{"formula": "Ca6PtAg", "sg": "Amm2", "xc": "optPBE-vdW", "electronic density of states near the Fermi level (within about 0.2 eV) [states/eV per atom]": 0.821}
{"formula": "LiNbO3-type ZnGeO3", "sg": "R3c", "xc": "r²SCAN+D3(BJ)-ATM", "calculated Eg^dir [eV]": 2.519}
{"formula": "SnGe2SiO8", "sg": "P2/m", "xc": "PBEsol", "remark": "without LO-TO splitting", "highest optical phonon frequency at Γ [1/cm]": 844}
{"formula": "Pb2TiHfO6 (lead titanium hafnium oxide)", "sg": "P4mm", "xc": "PBEsol", "average volume per atom [Å3/atom]": 13.3}
{"formula": "intermetallic PtRh", "sg": "R-3m", "xc": "r²SCAN+SOC", "average volume per atom [Å3/atom]": 14.5}
{"formula": "Cd4AsP7", "sg": "P2", "xc": "AM05", "formation enthalpy [eV/atom]": -0.11}
{"formula": "CsRbAgSb (cesium rubidium silver antimonide)", "sg": "Ama2", "xc": "PET-OMAD-S (machine-learned potential)", "average volume per atom [Å3/atom]": 38.4}
{"formula": "CdS (cadmium sulfide)", "sg": "R3m", "case": "+1.5% (0001) biaxial strain", "xc": "HSE06", "strain perpendicular to the (0001) plane [%]": -1.328}
{"formula": "BeCd2Hg2Te5 (beryllium cadmium mercury telluride)", "sg": "P1", "xc": "r²SCAN", "average volume per atom [Å3/atom]": 32.3}
{"formula": "SrZnO2", "sg": "R-3m", "case": "+1% biaxial strain in the (10-10) plane", "xc": "r²SCAN+D4", "lowest zone-center optical phonon frequency (negative if imaginary) [1/cm]": 117.5, "direction-averaged optical dielectric constant": 3.196, "directionally averaged long-wavelength refractive index": 1.788}
{"formula": "intermetallic TiV3NiZn", "sg": "I4/mmm", "xc": "SevenNet-l3i5 (machine-learned potential)", "formation enthalpy [eV/atom]": -0.09}
{"formula": "intermetallic Nb5V2", "sg": "R-3m", "xc": "PET-OMAD-S (machine-learned potential)", "average volume per atom [Å3/atom]": 16.3}
{"formula": "Li2TaNbO6", "sg": "Imm2", "xc": "SOGGA", "direction-averaged optical dielectric constant": 4.688, "directionally averaged long-wavelength refractive index": 2.165}
{"formula": "intermetallic Cr2FeAl", "sg": "Pmmm", "case": "+1.2% (001) biaxial strain", "xc": "optB88-vdW+SOC", "remark": "doubtful", "electronic density of states near the Fermi level (within about 0.2 eV) [states/eV per atom]": 0.870, "maximum atom-resolved spin moment [Bohr magnetons]": 1.403, "highest atom-resolved orbital moment mL in absolute value [Bohr magnetons]": 0.029}
{"formula": "Pt2Si", "sg": "Fm-3m", "xc": "r²SCAN", "average volume per atom [Å3/atom]": 15.4, "experimental value": "Pt2Si (I4/mmm): volume 15.49 Å³/atom (diffraction)"}
{"formula": "LuAgF4 (lutetium silver fluoride)", "sg": "P4/mmm", "xc": "TASK", "median energy of optical transitions [eV]": 14.15}
{"formula": "In4NAs3", "sg": "Amm2", "case": "under biaxial strain of -2.25% in the (001) plane, other dimensions fixed", "xc": "MACE-MPA-0 (machine-learned potential)", "remark": "without LO-TO splitting", "highest optical phonon frequency at Γ [1/cm]": 436}
{"formula": "Na2MgSiTe4", "sg": "I-42m", "case": "in the unit cell of Na2MgSiSe4", "xc": "PBEsol", "remark": "without LO-TO splitting", "highest optical phonon frequency at Γ [1/cm]": 365}
{"formula": "intermetallic Au3Ag2", "sg": "C2/m", "case": "+1.2% (001) biaxial strain", "xc": "PBEsol", "average volume per atom [Å3/atom]": 17.0}
{"formula": "intermetallic VNi2", "sg": "Cmcm", "xc": "r²SCAN+rVV10", "average volume per atom [Å3/atom]": 11.1, "experimental value": "VNi2 (Immm): volume 11.57 Å³/atom (diffraction)"}
{"formula": "AgAlSnTe4", "sg": "I-4", "xc": "MACE-MPA-0 (machine-learned potential)", "remark": "without LO-TO splitting", "highest optical phonon frequency at Γ [1/cm]": 281}
{"formula": "intermetallic BaRhCu2", "sg": "R-3m", "xc": "MACE-MPA-0 (machine-learned potential)", "lowest zone-center optical phonon frequency (negative if imaginary) [1/cm]": 42.56}
{"formula": "Sc3GaN4 (scandium gallium nitride)", "sg": "Cmmm", "xc": "PET-OMAD-S (machine-learned potential)", "lowest zone-center optical phonon frequency (negative if imaginary) [1/cm]": 104.2}
{"formula": "intermetallic Ti2MoCu", "sg": "P4/mmm", "xc": "r²SCAN", "ab-plane electron-phonon resistivity at 300 K [μΩ·cm]": 32.59, "c-axis electron-phonon resistivity at 300 K [μΩ·cm]": 29.98, "λe-ph": 0.658, "conduction-electron mean free path at 300 K [nm]": 3.093}
{"formula": "In3B2P2As3", "sg": "R3m", "xc": "MACE-MPA-0 (machine-learned potential)", "lowest zone-center optical phonon frequency (negative if imaginary) [1/cm]": 29.40}
{"formula": "ZrTiO4 (zirconium titanium oxide)", "sg": "Pc", "xc": "PET-OMat-S (machine-learned potential)", "lowest zone-center optical phonon frequency (negative if imaginary) [1/cm]": 124.5}
{"formula": "PbSnTeSe", "sg": "P21/m", "xc": "HSE06", "formation enthalpy [eV/atom]": -0.43}
{"formula": "RbAg2AuS2", "sg": "C2/m", "xc": "PBEsol", "polycrystalline transverse sound velocity [km s⁻¹]": 1.160, "Debye temperature (elastic) [K]": 127.2}
{"formula": "intermetallic RuCo2Al3", "sg": "P4/mmm", "xc": "LDA", "formation enthalpy [eV/atom]": -0.64}
{"formula": "SrRuCuSi2 (strontium ruthenium copper silicide)", "sg": "I-4m2", "xc": "PET-OMat-S (machine-learned potential)", "lowest zone-center optical phonon frequency (negative if imaginary) [1/cm]": 137.3}
{"formula": "ZnSnSeO6", "sg": "P312", "xc": "LDA", "remark": "doubtful", "εs": 15.7}
{"formula": "Bi3S3O2", "sg": "I4/mmm", "xc": "r²SCAN+D3(BJ)-ATM", "average volume per atom [Å3/atom]": 20.6, "experimental value": "volume 20.31 Å³/atom (diffraction)"}